First-principles data

Calculations on tetragonal Lu3Ni2Pd (space group P4/mmm) (+1% biaxial strain in the (100) plane) with DFT-HSE06 yield a density of states within about 0.2 eV of the Fermi level of 0.485 states/eV per atom, an energy relative to the unstrained cell of 2.316 meV/atom and a mean in-plane stress, positive in tension of 2.031 GPa.
With DFT (LDA), we obtain for Heusler Co2FeGa (at 6 GPa) a density of states within about 0.2 eV of the Fermi level of 0.524 states/eV per atom, a mean Fermi velocity of 3.691 10⁵ m/s, a spin polarisation near the Fermi level of -15.87 % and a largest spin moment on one atom of 2.563 μB.
With N12, we obtain for orthorhombic CoMnNi3Pt4 (space group Imm2) a density of states within about 0.2 eV of the Fermi level of 1.097 states/eV per atom, a spin polarisation near the Fermi level of -35.35 % and a largest spin moment on one atom of 3.115 μB.
With DFT-r2SCAN, we obtain for monoclinic Ba2MgS4Sr (space group P2/m) a mean distance from the Mg site to its 6 nearest neighbours of 2.845 Å.
Calculations on monoclinic BeCdHg4Te8Zn2 (space group Cm) (at 1 GPa) with r²SCAN0 yield a theoretical smallest direct gap of 1.625 eV.
With DFT-r2SCAN, we obtain for Cr3Pt13 (space group Amm2) (on the lattice of Cr3Ir13) a density of states within about 0.4 eV of the Fermi level of 0.966 states/eV per atom, a spin polarisation near the Fermi level of 44.62 % and a largest spin moment on one atom of 2.947 μB.
Calculations on tetragonal NiSi (space group P4/mmm) with DFT-r2SCAN yield an elastic Debye temperature of 315.9 K. Measurements on NiSi (Pnma) find a Debye temperature of 497 K (single crystal, calorimetric, T^3 term of the low-temperature specific heat).
Calculations on cubic Co2NbSi (space group Fm-3m) with DFT-r2SCAN yield a reflectance at 589 nm of 46.40 %, an extinction coefficient at 589 nm of 0.861, a refractive index at 193 nm of 1.741 and an extinction coefficient at 193 nm of 2.380.
Calculations on α-Ti (space group P63/mmc) with PBEsol+DMFT yield a largest lasting moment of a d shell in the paramagnet of 0.142 μB, a largest instantaneous moment of a d shell of 1.680 μB and a mass enhancement of the quasiparticles of 1.214.
With DFT-HSE06, we obtain for CaMgS2 (space group Pmmn) a theoretical band gap of 3.00 eV.
With DFT-r2SCAN, we obtain for trigonal Ag4Al3Cu5 (space group P3m1) a density of states within about 0.4 eV of the Fermi level of 0.253 states/eV per atom.
With evGW0@r²SCAN, we obtain for rhombohedral AgF6Rb (space group R-3) a theoretical band gap of 6.23 eV.